Computed values

A two-dimensional crystal of TiSnTeSSe$_{2}$ (+0.5% biaxial strain in its plane) was studied in HSE06 hybrid DFT (remark: doubtful: the step to a band edge, which was taken from another method's bands, may not hold here), where its E$_{vac}$ − E$_{CBM}$ equals 5.62 eV. Within DFT (PBEsol), trigonal CaMg$_{2}$AsBi (P3m1) is found to have a lowest optical phonon frequency at Γ (imaginary shown as negative) of 81.71 1/cm. monoclinic ordered In$_{0.5}$Ga$_{0.5}$P$_{0.25}$Sb$_{0.25}$As$_{0.5}$ (C2) (at 2 GPa) was studied in DFT (PBEsol), where its cell volume per atom equals 25.3 Å³ per atom. orthorhombic FePtB$_{2}$ (iron platinum boride) (Amm2) was studied in DFT (PBEsol), where its density of states within about 0.2 eV of the Fermi energy equals 0.431 states/eV per atom, its Fermi velocity averaged over the Fermi surface equals 3.301 10⁵ m/s, its spin polarisation near the Fermi level equals -14.65 % and its maximum spin magnetic moment on a single atom equals 1.190 Bohr magnetons. Within DFT (PBE), orthorhombic ordered Sn$_{0.5}$Ge$_{0.25}$Si$_{0.25}$O$_{2}$ (Cmmm) (+3% biaxial strain in the (001) plane) is found to have a lattice constant a of 6.619 Å, a cell length b of 6.765 Å, a lattice parameter c of 5.964 Å, a ρ of 5.797 g/cm3, a mean nearest-neighbour distance of 1.909 Å and a shortest Sn–neighbor distance in the first coordination shell of 2.042 Å. tetragonal NaScO$_{2}$ (sodium scandium oxide) (I4$_{1}$/amd) (at 3 GPa) was studied in DFT (PBEsol) (remark: doubtful), where its static dielectric constant κ equals 31.6. Within DFT (PBE), orthorhombic Ba$_{2}$SrTi$_{3}$O$_{9}$ (barium strontium titanium oxide) (Pmm2) (-3.6% uniaxial strain along [001], other dimensions held) is found to have an E$_{strained}$ − E$_{unstrained}$ of 6.648 meV atom⁻¹ and a σ (uniaxial, tension positive) of -4.677 GPa. CsCl-type LiPd (Pm-3m) was studied in DFT-LDA, where its single-crystal elastic constant C44 equals 52.80 GPa, its Poisson's ratio (Hill) equals 0.333, its longitudinal sound speed in the polycrystalline material equals 4.420 km s⁻¹, its polycrystalline transverse sound velocity equals 2.214 km s⁻¹ and its Debye temperature (elastic) equals 322.3 K. Within DFT-LDA, TaW3Se5Te3 (Pm) is found to have a cell volume per atom of 21.7 Å³ per atom. Within MACE-MPA-0 (machine-learned potential), trigonal MnHgSSe (P3m1) is found to have a lowest optical phonon frequency at Γ (imaginary shown as negative) of 29.17 1/cm. Within DFT (PBEsol), ScAl7N8 (Cm) (+4.5% shear strain between [100] and [001]) is found to have a computed minimum direct band gap of 3.853 eV. orthorhombic TaNbSe$_{5}$ (tantalum niobium selenide) (Amm2) was studied in DFT (PBE), where its cell volume per atom equals 28.9 Å³ per atom. tetragonal LiCuI$_{2}$ (lithium copper iodide) (P4/mmm) was studied in DFT (PBE), where its cell volume per atom equals 25.0 Å³ per atom. In the lab, unstrained Ni3Fe (Pm-3m) shows an ordered moment of 2.97 μB (for Fe, neutron diffraction). Within AM05, L12 Ni$_{3}$Fe (+1.2% biaxial strain in the (001) plane) is found to have a density of states within about 0.2 eV of the Fermi energy of 0.733 states/eV per atom, a Fermi velocity averaged over the Fermi surface of 3.251 10⁵ m/s, a spin polarisation near the Fermi level of -58.87 % and a maximum spin magnetic moment on a single atom of 2.770 Bohr magnetons. As measured, Ti (P63/mmc) has a Poisson's ratio of 0.34 (>99% purity), a longitudinal speed of sound of 6.13 km/s (293 K) and a transverse speed of sound of 3125 m/s, or 3.125 km/s (298 K). As measured, Ti (hcp, P63/mmc) has a Debye temperature of 420 K (determined near 4 K). cubic Ti (Fm-3m) was studied in r2SCAN meta-GGA, where its single-crystal elastic constant C44 equals 65.45 GPa, its Poisson's ratio (Hill) equals 0.341, its longitudinal sound speed in the polycrystalline material equals 6.029 km s⁻¹, its polycrystalline transverse sound velocity equals 2.959 km s⁻¹ and its Debye temperature (elastic) equals 382.1 K. monoclinic Ta$_{5}$NbN$_{6}$ (tantalum niobium nitride) (Cm) was studied in SCAN, where its density of states within about 0.4 eV of the Fermi energy equals 0.105 states/eV per atom. Within DFT (PBEsol), a two-dimensional crystal of Pb$_{3}$GeSe$_{4}$ (remark: doubtful: it includes the strain energy of another functional's geometry) is found to have a formation energy of -0.13 eV per atom. When InN (P63mc) is measured, the volume is 15.39 Å³/atom (diffraction). wurtzite InN (P6$_{3}$mc) was studied in rVV10, where its cell volume per atom equals 16.4 Å³ per atom. In the lab, unstrained In0.5Ga0.5P (phase not stated) shows a band gap of 1.8 eV. trigonal ordered In$_{0.5}$Ga$_{0.5}$P (P3m1) (-2% uniaxial strain along [1-100]) was studied in DFT (PBEsol), where its computed VBM–CBM gap equals 0.46 eV. Within WC, monoclinic ordered PbS$_{0.25}$Se$_{0.25}$Te$_{0.5}$ (Pm) is found to have a computed VBM–CBM gap of 0.35 eV. A two-dimensional crystal of GeSSe (+3% biaxial strain in its plane) was studied in SCAN (remark: doubtful), where its E$_{vac}$ − E$_{CBM}$ equals 6.16 eV. Fe3Pt3PdNi5 (Pm) (+0.5% uniaxial strain along [100]) was studied in DFT (PBE), where its density of states within about 0.4 eV of the Fermi energy equals 0.939 states/eV per atom, its spin polarisation near the Fermi level equals -54.17 %, its maximum spin magnetic moment on a single atom equals 3.084 Bohr magnetons, its E$_{strained}$ − E$_{unstrained}$ equals 0.192 meV atom⁻¹ and its σ (uniaxial, tension positive) equals 1.092 GPa. trigonal ordered In$_{0.125}$Al$_{0.875}$N (P3m1) was studied in DFT (PBE), where its hole conductivity effective mass (directional harmonic mean) equals 0.818 m0. Within HSEsol, orthorhombic Ga$_{2}$AlAs$_{3}$ (gallium aluminum arsenide) (Imm2) (-1.6% biaxial strain in the (001) plane) is found to have a computed minimum direct band gap of 1.746 eV. Within r2SCAN meta-GGA, In3Al3P3Sb2As (Amm2) is found to have a ρ of 4.452 g/cm3, a mean nearest-neighbour distance of 2.509 Å, a lattice constant a of 12.83 Å, a cell length b of 8.346 Å and a lattice parameter c of 11.66 Å. Fe2Rh3In (P-3m1) (-1% biaxial strain in the (11-20) plane) was studied in DFT (PBEsol), where its cell volume per atom equals 14.0 Å³ per atom. β-LiPb was studied in DFT (PBE), where its bulk modulus B$_{0}$ equals 33 GPa. Within PBE0@PBE, hexagonal NaO (sodium oxide) (P-62m) is found to have a computed minimum direct band gap of 5.000 eV. Within DFT (PBE), trigonal NiSi$_{2}$ (nickel silicide) (P-3m1) is found to have a computed VBM–CBM gap of 0.00 eV. Ni4Sn3Si (Pm) (+1.5% biaxial strain in the (010) plane) was studied in r2SCAN meta-GGA, where its cell volume per atom equals 15.7 Å³ per atom. In experiments on Sn (I4/mmm), a = 3.182, c = 5.831 Å (diffraction). In experiments on Sn (β (white), I41/amd), the density is 7290 kg/m³, or 7.29 g/cm³ (293 K). Within DFT (PBEsol), bct Sn (I4/mmm) is found to have a ρ of 7.538 g/cm3, a mean nearest-neighbour distance of 3.244 Å, a lattice constant a of 3.854 Å, a lattice parameter c of 3.522 Å and a mean distance d$_{avg}$ of the 6 nearest atoms from the Sn site of 3.244 Å. Within DFT-LDA, Ge3Cl8 (P21/c) (+1.6% uniaxial strain along [010]) (remark: doubtful) is found to have an electron effective mass m* of 1.42 m0.